First-principles data

Crystal & Space group & System & experiment & Theory & Remark & Result \\
\hline
CaHgSn & P6$_{3}$mc, No. 186 & (10-10) slab, 12.5 Å slab & - & r²SCAN & - & calculated VBM–CBM gap 0.00 eV \\
CdSb2 & P-3m1 & (0001) surface, 16.4 Å film & - & PBEsol & - & work function 4.95 eV \\
BiInO$_{3}$ & Pnma, No. 62 & Tl$_\text{In}$, doped with 25% thallium & - & HSE06 & - & length of lattice vector a 6.082 Å; lattice constant b 8.151 Å; cell parameter along the c axis 5.615 Å; ⟨d$_{NN}$⟩ (dopant site, 6-fold coordination) 2.266 Å; ΔV$_{atom}$/V$_{atom}$ 1.834 % \\
Eu$_{2}$H$_{3}$Br & P-3m1, No. 164 & (11-20) slab, 4.0 Å slab & - & PBEsol & - & surface energy 0.59 J m⁻² \\
Ni6Cu5Al & Immm & - & - & MACE-MPA-0 (machine-learned potential) & - & average volume per atom 11.5 Å³/atom \\
CaYPd$_{4}$Al$_{2}$ & P-6m2, No. 187 & (11-20) slab, 10.8 Å slab & - & LDA & doubtful: it includes the strain energy of another functional's geometry & surface energy 1.46 J m⁻² \\
CaMgLa2 & P4/mmm & (110) surface, 5.7 Å film & - & r2SCAN+D3(BJ)-ATM & - & work function 3.07 eV \\
Co3Ga2 & P4/mmm & - & - & r²SCAN & doubtful & incompressibility 180 GPa \\
ScPd$_{4}$ZnInGa & Immm, No. 71 & - & - & PBEsol & - & calculated VBM–CBM gap 0.00 eV \\
Ca$_{4}$PBr$_{5}$ & C2/m, No. 12 & Sb$_\text{P}$, site fraction 1/4 & - & DD-r2SCANH & - & calculated largest eigenvalue gap in the neighborhood of the Fermi level 3.825 eV; calculated HOMO-LUMO gap 3.825 eV \\
K$_{7}$TaAs$_{4}$ & Pmn2$_{1}$, No. 31 & - & band gap = 1.8 eV & HSE06 & - & calculated largest eigenvalue gap in the neighborhood of the Fermi level 1.861 eV; calculated HOMO-LUMO gap 1.861 eV \\
Ag3As2O8 & P-1 & neutral O vacancy (site 1 of 4), 26-atom cell & - & PBEsol+D3(BJ) & - & near-Fermi-level density of states (DOS, window half-width ≈ 0.4 eV) 0.348 states/eV per atom \\
Ru$_{2}$CuAl$_{3}$ & P4/nmm, No. 129 & - & - & SevenNet-l3i5 (machine-learned potential) & - & incompressibility 173 GPa \\
stishovite (SiO$_{2}$) & - & C$_\text{Si}$, site fraction 1/16 & - & r²SCAN & - & substitution energy E$_{sub}$ 9.10 eV \\
Co$_{2}$Au$_{10}$In$_{3}$Sn & Cm, No. 8 & - & - & PET-OMat-S (machine-learned potential) & - & modulus of rigidity (Hill average) 17.50 GPa; modulus of elasticity (Hill average) 49.58 GPa; ω$_{max}$(Γ) of the simulation cell 155.7 cm^-1; Poisson's ratio (Voigt–Reuss–Hill average) 0.417; longitudinal wave speed c$_{L}$ in a polycrystal 2.899 km/s; polycrystalline shear wave velocity 1.095 km/s \\
Ge$_{11}$C & C2, No. 5 & neutral Ge$_\text{i}$, 24-atom supercell, Ge-rich conditions & - & HSE06 & doubtful: it includes the strain energy of another functional's geometry & formation energy 1.75 eV \\
HfGeO$_{4}$ & C2/c, No. 15 & In$_\text{Hf}$, site fraction 1/4 & - & SCAN+rVV10 & - & net spin magnetic moment per cell 1 Bohr magnetons; maximum local spin moment 0.091 Bohr magnetons \\
Ti$_{2}$FeCoSb$_{2}$ & I-42d, No. 122 & - & - & rev-vdW-DF2 & - & near-Fermi-level density of states (DOS, window half-width ≈ 0.4 eV) 0.929 states/eV per atom; spin polarisation of the electronic states near the Fermi level -33.35 %; maximum local spin moment 0.981 Bohr magnetons \\
VWGeSi$_{3}$ & P4mm, No. 99 & (110) slab, 6.8 Å slab & - & LDA & doubtful: it includes the strain energy of another functional's geometry & surface energy 2.39 J m⁻² \\
TiRuFeGe & F-43m, No. 216 & - & - & r2SCAN+rVV10 & - & hole effective mass (harmonic mean over directions) 0.256 m_0 \\
MnFe$_{4}$ & I4/mmm, No. 139 & (001) slab, 14.0 Å slab & - & MEAM (force field) & - & surface energy 2.48 J m⁻² \\
SrBaCaNSb & Pmmm & - & - & r²SCAN & - & average volume per atom 28.3 Å³/atom \\
La$_{3}$Ta$_{2}$N$_{6}$ & I4/mmm, No. 139 & (101) slab, 4.0 Å slab & - & HISS & - & work function 2.48 eV \\
SrNbIr & P4/nmm & - & - & PET-OMat-S (machine-learned potential) & - & modulus of rigidity (Hill average) 25.76 GPa; modulus of elasticity (Hill average) 66.76 GPa; single-crystal elastic constant C11 141.0 GPa; single-crystal elastic constant C12 70.85 GPa; single-crystal elastic constant C13 36.74 GPa; single-crystal elastic constant C33 41.26 GPa \\